DFT results

Q: What does derived from HSE06 and from r²SCAN's bands with HSE06's correction to the gap (with spin-orbit coupling) give for tetragonal ordered CuI<sub>0.5</sub>Br<sub>0.5</sub> in P-4m2 (temperature: 300, carriers: holes, doping: 19)?
A: The calculated band gap with spin-orbit coupling is 2.24 eV.

When TeO3 (R-3c) is measured, the optical gap is 3.1 eV (at an unstated temperature, by diffuse reflectance).
Q: What does derived from HSE06 and from r²SCAN's bands fitted to HSE06's (with spin-orbit coupling) give for β-tellurium(VI) oxide (temperature: 300, bands: hse06, carriers: holes, doping: 19)?
A: The calculated band gap with spin-orbit coupling is 2.93 eV.